Computed values

PBEsol predicts that Y5Sc3As2P6 (R-3m) has a formation enthalpy of -1.58 eV per atom.

r2SCAN gives KRhTe2 (R3m) a formation enthalpy of -0.74 eV per atom.

r²SCAN+rVV10 gives CrCl2I (Cmcm) (remark: not the ground state) a formation enthalpy of -1.32 eV per atom. In experiments on CrCl2I (phase not stated), the formation enthalpy is -100 kcal/mol, or -1.08 eV/atom (298 K).

vdW-DF2 predicts that Ni5Ga4Al (P4/mmm) (remark: doubtful: it includes the strain energy of another functional's geometry) has a formation enthalpy of -0.17 eV per atom.

MACE-MPA-0 (machine-learned potential) gives CsBaIrH6 (F-43m) a formation enthalpy of -0.52 eV per atom.

r2SCAN predicts that Mg4HfAg5 (P4/mmm) has a formation enthalpy of -0.14 eV per atom.

SevenNet-l3i5 (machine-learned potential) gives BaGaTaO5 (C2/c) a formation enthalpy of -2.65 eV per atom.

r²SCAN+SOC gives BaPtZn (P63/mmc) (remark: doubtful: it includes the strain energy of another functional's geometry) a formation enthalpy of -0.70 eV per atom.

r2SCAN predicts that Cd2Zn3S2Te3 (R3m) has a formation enthalpy of -0.63 eV per atom.

r2SCAN gives In4GaAs5 (I-4m2) a formation enthalpy of -0.39 eV per atom.

SevenNet-0 (machine-learned potential) gives PdPt6 (C2/m) a formation enthalpy of -0.01 eV per atom.

rSCAN gives Mg6TiO8 (Fm-3m) a formation enthalpy of -3.11 eV per atom.

SCAN predicts that In2TeS4 (I4/m) (remark: doubtful: it includes the strain energy of another functional's geometry) has a formation enthalpy of -0.50 eV per atom.

r2SCAN gives CaMg2CdTe2Se2 (I4/mmm) a formation enthalpy of -1.20 eV per atom.

MACE-MPA-0 (machine-learned potential) predicts that chalcopyrite ZnGeN2 has a formation enthalpy of -0.24 eV per atom.

r²SCAN-L predicts that Sr2Sn2SeS3 (Cm) (remark: doubtful: it includes the strain energy of another functional's geometry) has a formation enthalpy of -1.42 eV per atom.

PET-OMAD-S+D3(BJ) (machine-learned potential) gives MgI2 (P3m1) a formation enthalpy of -1.42 eV per atom. Measurements on MgI2 (P-3m1) find a formation enthalpy of -364.1 kJ/mol (quoted from a thermochemical compilation).

r²SCAN+SOC gives PdAu2Sn2Sb2 (C2/m) (remark: doubtful: it includes the strain energy of another functional's geometry) a formation enthalpy of -0.22 eV per atom.

r²SCAN+SOC predicts that TaWMo2 (P4/mmm) (remark: doubtful: it includes the strain energy of another functional's geometry) has a formation enthalpy of -0.14 eV per atom.

r2SCAN gives CrNi5 (P-62m) (remark: doubtful) a formation enthalpy of 0.06 eV per atom.

r2SCAN predicts that InGaTe3 (Cmc21) (remark: doubtful: it includes the strain energy of another functional's geometry) has a formation enthalpy of -0.39 eV per atom.

LDA predicts that VMo4 (C2/m) (remark: doubtful: it includes the strain energy of another functional's geometry) has a formation enthalpy of -0.06 eV per atom.

r²SCAN+SOC gives LaScHfPt2 (I-4m2) (remark: doubtful: it includes the strain energy of another functional's geometry) a formation enthalpy of -1.06 eV per atom.

PBEsol gives SrSiV2O8 (P-3) a formation enthalpy of -2.70 eV per atom.

MS1 gives ZrTiSe6 (P-1) (remark: doubtful: it includes the strain energy of another functional's geometry) a formation enthalpy of -0.98 eV per atom.

PBEsol predicts that SrCaLaFe3O9 (P3m1) has a formation enthalpy of -2.26 eV per atom.

LDA predicts that Ca3N2 (P-3m1) has a formation enthalpy of -0.99 eV per atom. Experimentally, Ca3N2 (Ia-3) has a formation enthalpy of -105 kcal/mol (298 K).

PBEsol gives ZrInSn2 (P4/mmm) a formation enthalpy of -0.31 eV per atom.

r²SCAN+D3(BJ)-ATM predicts that La2Zn2AsSbO2 (P4mm) (remark: doubtful: it includes the strain energy of another functional's geometry) has a formation enthalpy of -2.02 eV per atom.

HSE06 predicts that La3PdZn (C2/m) (remark: doubtful: it includes the strain energy of another functional's geometry) has a formation enthalpy of -0.48 eV per atom.

PET-OMat-S (machine-learned potential) gives Sc2IrNi2Pt (C2/m) a formation enthalpy of -0.76 eV per atom.

PBEsol predicts that LaMoN3 (P21/m) has a formation enthalpy of -1.00 eV per atom.